Simulation summary

## CuRuF6 (P-1, No. 2)
r2SCAN results
ΔH_f: -1.94 eV atom⁻¹

## Rb2NaRhCl6 (P-3m1, No. 164)
r2SCAN+rVV10 results
average vibrational frequency of the rubidium atoms: 64 1/cm
average vibrational frequency of the sodium atoms: 192 1/cm
average vibrational frequency of the rhodium atoms: 199 1/cm
average vibrational frequency of the chlorine atoms: 179 1/cm

## BaIn2As2 (P2/m), holes
r2SCAN + SOC results
remark: The undoped crystal's own electrons and holes change the coefficient by 10 μV/K or more up to 10¹⁸ per cm³ at 600 K and up to 10¹⁹ at 900 K, and the second set's often at heavier doping and lower temperature too. Those values hang on the gap, and on giving electrons and holes the same relaxation time. r2SCAN usually makes a gap too narrow. HSE06 gives these bands a gap of 0.67 eV
absolute Seebeck coefficient S(T = 900 K) at doping level N = 1e+18 cm⁻³: 24 μV K⁻¹
absolute Seebeck coefficient S(T = 900 K) at doping level N = 1e+19 cm⁻³: 335 μV K⁻¹
absolute Seebeck coefficient S(T = 900 K) at doping level N = 1e+20 cm⁻³: 177 μV K⁻¹
absolute Seebeck coefficient S(T = 900 K) at doping level N = 1e+21 cm⁻³: 65 μV K⁻¹

## Sr2AuSb (Fm-3m), holes
HSE06 + SOC results
absolute Seebeck coefficient S(T = 900 K) at doping level N = 1e+18 cm⁻³: 212 μV K⁻¹
absolute Seebeck coefficient S(T = 900 K) at doping level N = 1e+19 cm⁻³: 412 μV K⁻¹
absolute Seebeck coefficient S(T = 900 K) at doping level N = 1e+20 cm⁻³: 249 μV K⁻¹
absolute Seebeck coefficient S(T = 900 K) at doping level N = 1e+21 cm⁻³: 107 μV K⁻¹

## CaCrP2O7 (P-1, No. 2), at 300 kelvin
r2SCAN+U results
median group speed of heat-carrying modes in the direction of best heat conduction: 2.5 km s⁻¹
median lifetime of the phonons responsible for heat conduction along the easiest heat-flow direction: 3.6 ps

## Ca2FeNbO6 (P21/c, No. 14), at 600 kelvin
r2SCAN+U results
cubic anharmonicity of the forces at classical thermal amplitudes as a percentage of the harmonic term: 21
percentage contribution of four-phonon processes to the scattering of heat-carrying phonons: 14
wave-like tunneling share of κ_L in percent: 34

## alpha-NiMoO4 (C2/m)
PBEsol+U results
remark: without LO-TO splitting
highest Γ-point phonon frequency: 976 1/cm
observed: highest zone-centre phonon = 961.7 cm⁻¹ (single crystal, 295 K, Raman spectroscopy)

## strontium metavanadate (SrV2O6) (P-31m, No. 162), electrons
r2SCAN + SOC results
absolute Seebeck coefficient S(T = 900 K) at doping level N = 1e+18 cm⁻³: -794 μV K⁻¹
absolute Seebeck coefficient S(T = 900 K) at doping level N = 1e+19 cm⁻³: -596 μV K⁻¹
absolute Seebeck coefficient S(T = 900 K) at doping level N = 1e+20 cm⁻³: -398 μV K⁻¹
absolute Seebeck coefficient S(T = 900 K) at doping level N = 1e+21 cm⁻³: -199 μV K⁻¹

## GaZrMoO6 (P42nm, No. 102)
r2SCAN+U results
root-mean-square displacement of oxygen along the c axis at 298 K: 0.071 Å
root mean square atomic displacement (O, ⊥ c, 298 K): 0.078 Å

## hafnium trisulfide (HfS3) (P21/m, No. 11)
r2SCAN+rVV10 results
average on-site harmonic force constant for hafnium: 242 N/m
average on-site harmonic force constant for sulfur: 157 N/m

## molybdenum dinitride (MoN2) (P-6m2, No. 187)
r2SCAN results
powder SHG coefficient: 26.1 pm/V
largest nonlinear optical coefficient d with fundamental and second harmonic polarised in the same direction: 37.9 pm/V
Miller δ: 0.010 pm/V

## Ti2VO4 (Fdd2, No. 43), at 600 kelvin
r2SCAN+U results
phonon frequency below which 50% of the heat is carried: 91 1/cm
phonon frequency below which 90% of the heat is carried: 252 1/cm